ordered Zn0.25Cd0.75Te in No. 160; PET-OMAD-S+D3(BJ) (machine-learned potential); formation enthalpy: -0.27 eV per atom
FrMnBr3 in No. 194; r²SCAN+rVV10 (remark: not the ground state); magnetic moment per atom: 1.00 μ_B/atom
MgRuIrSn in No. 216; PET-OMat-S (machine-learned potential); formation enthalpy: -0.27 eV per atom
BaBi2Te4 in No. 166; DFT-LDA; lowest optical phonon frequency at Γ (imaginary shown as negative): 33.83 cm⁻¹
Heusler Co2MnGa; DFT-LDA; magnetic moment per atom: 1.02 μ_B/atom [expt.: saturation moment per atom = 1.012 μB (L21 full Heusler (Cu2MnAl type), magnetometry)]
BaYBS4 in No. 12; r²SCAN; calculated density: 3.725 g/cm³; mean nearest-neighbour (NN) spacing: 2.253 Å; a: 14.39 Å; b-axis length: 6.143 Å; unit-cell parameter c: 7.499 Å; lattice angle β of the conventional cell: 100.6 degrees
LaCuSi in No. 194, uniaxial [11-20] strain of -4.5%, laterally clamped; r²SCAN+SOC; computed energy band gap: 0.00 eV
CsZn4BiAs2 in No. 123, uniaxial strain ε = +2% along [001]; r²SCAN (remark: without LO-TO splitting); top zone-centre optical mode: 213 cm⁻¹
GePb2Te3 in No. 164, under 6 GPa; HSE; relative volume variation: -10.02 %
ordered BeSn0.5Ge0.5PAs in No. 5; GGA-PBEsol (remark: without LO-TO splitting); top zone-centre optical mode: 585 cm⁻¹
Zr6WPt in No. 139; PET-MAD-S 1.6 (machine-learned potential) (remark: without LO-TO splitting); top zone-centre optical mode: 192 cm⁻¹
Hf3Zn2CdGa6 in No. 12; PET-OMat-S (machine-learned potential); incompressibility: 94 GPa